Computed values

| formula | symmetry | experiment | method | result |
|---|---|---|---|---|
| A15 V3Si | Pm-3n | Young's modulus 213 GPa (ultrasonic), Poisson's ratio 0.298, C11 233.6 GPa (A15, single crystal, 77 K), C12 120.9 GPa (A15, single crystal, 298 K) | r2SCANh | isotropic shear modulus 77.6 GPa; isotropic Young's modulus 208 GPa; isotropic Poisson's ratio 0.338; elastic constant C11 322 GPa; elastic constant C12 159 GPa; elastic constant C13 159 GPa |
| tetragonal TlInTe2 | - | volume 32.38 Å³/atom (diffraction) | RPBE | volume 37.9 Å³/atom |